Computed values

Compound	Symmetry	System	Method	Remark	Result	measured
SrLaMgHfO5F	P2_1	-	HSE	-	net magnetization 0.00 Bohr magnetons per atom	-
LiAl2Te4	P-3m1	-	r2SCAN+rVV10	-	rigidity modulus 11 GPa; Young's modulus 28 GPa	-
Ba2WO2N2	C2/m	-	HSE	-	calculated electronic band gap 3.67 eV	-
Fe7Sn	Im-3m	-	r²SCAN	-	density 8.26 g/cm3; decomposition energy ΔEd (compound minus competing phases) 76 meV per atom; cohesive energy Ec 4.41 eV/atom; N(EF) 0.47 per eV per atom	-
FrAsS3	Immm	-	r2SCAN+rVV10	-	density 4.12 g/cm3; decomposition energy ΔEd (compound minus competing phases) 27 meV per atom	-
Bi3O2Se3	I4/mmm	-	the single-layer tool (HSE06, on r2SCAN+rVV10's structure)	-	Eg (HSE06, freestanding monolayer) 1.18 eV	-
Pb15PdS32	I4	-	HSE	-	formation energy per atom -0.31 eV/atom	-
double perovskite Ca3WO6(001) surface	-	-	r²SCAN	from the mean of two faces 0.9 eV apart; about 1.6 eV less on a face of like energy	electron affinity (semilocal DFT) 2.10 eV; depth of the valence band maximum below the vacuum level in semilocal DFT 5.78 eV	-
ErCd2	P6/mmm	-	r²SCAN	-	density 9.22 g/cm3; decomposition energy ΔEd (compound minus competing phases) -24 meV per atom; N(EF) 0.62 per eV per atom	-
Mg2Cr8Ir4Pd9Ag	P4/mmm	-	r²SCAN	-	rigidity modulus 83 GPa; Young's modulus 213 GPa	-
Ag3Zn	P6_3/mmc	-	r²SCAN	-	V/N 16.4 Å3/atom	-
H3P7O9	P1	-	r²SCAN	-	density 1.63 g/cm3; cohesive energy Ec 4.40 eV/atom	-
BeV2O4(11-1) surface	P2_1/c	-	r2SCAN+U	-	E_surf 1.81 J/m2	-
LaCoGa	P4/nmm	-	r²SCAN	-	net magnetization 0.00 Bohr magnetons per atom	-
Li2ZrI6	P4_2/mnm	-	HSEsol	-	calculated electronic band gap 2.09 eV	-
Zr3Si	P4_2/n	-	r²SCAN	-	average formation energy E_f for a vacancy set 2.59 eV	-
Sc6Ti21C26	Fm-3m	-	GGA-PBEsol	the magnetic order is undecided	largest local moment 0.03 Bohr magnetons; net magnetization 0.02 T; magnitude of the spin polarization at the Fermi level 8 %	-
Hf4N5	I4/m	-	r²SCAN	-	rigidity modulus 150 GPa; Young's modulus 369 GPa	-
Fe3Zn(100) surface	Fm-3m	slab: large	RPBE	-	hydrogen adsorption energy calculated with the RPBE functional -0.38 eV; nitrogen adsorption energy calculated with the RPBE functional -0.22 eV; ΔE_H* − ΔE_N* (RPBE) -0.17 eV	-
RbNbO3	P4mm	-	r²SCAN	-	decomposition energy ΔEd (compound minus competing phases) 19 meV per atom	-
Sn3Ta7O20	Cc	-	r²SCAN	-	bulk elastic modulus 134 GPa	-
Ag3SiO4	P-43n	-	r²SCAN	the magnetic order is undecided	largest local moment 0.15 Bohr magnetons; net magnetization 0.10 T; magnitude of the spin polarization at the Fermi level 52 %; E(lowest non-FM order) − E(FM) 2 meV per magnetic atom	-
CaPdF6	R-3	-	r²SCAN	-	formation energy per atom -2.54 eV/atom	-
Zr6SiBr12	R-3	-	r2SCAN+rVV10	-	net magnetization 0.00 Bohr magnetons per atom	-
V3AuC2	P2/m	-	r²SCAN	-	rigidity modulus 94 GPa; Young's modulus 247 GPa	-
ordered In0.5Ga0.5N	Pna2_1	-	DD-RSH-CAM with spin-orbit coupling	-	calculated electronic band gap 1.88 eV	In0.5Ga0.5N (alloy, wurtzite, P63mc): band gap = 1.75 eV (film, 295 K, optical absorption)
Ag8In3	C2/m	-	r²SCAN	-	V/N 18.5 Å3/atom	-
Zr4ON3	Cmmm	-	r²SCAN	-	bulk elastic modulus 240 GPa	-
DyYGaAlO6	P-1	-	r²SCAN	-	density 6.98 g/cm3; decomposition energy ΔEd (compound minus competing phases) 21 meV per atom	-
Sb9Te	R-3m	-	r2SCAN+rVV10	-	V/N 31.0 Å3/atom	-
ordered MgTe0.25Se0.75	P-3m1	hydrogen in an interstitial position	the study of a defect in HSE06 (with r2SCAN+rVV10's lattice and size correction)	-	depth of the defect donor level from the conduction band edge (HSE06 hybrid functional) 0.63 eV; acceptor transition level of the defect above the valence band maximum (HSE06) 1.09 eV; ionisation energy of the defect's deepest level with respect to the nearer band edge (HSE06) 0.63 eV; E_f(H_i⁺, EF = E_VBM) from HSE06 referenced to H2(g) 1.35 eV	-
AcGaO3	R-3c	-	r²SCAN	-	formation energy per atom -2.96 eV/atom	-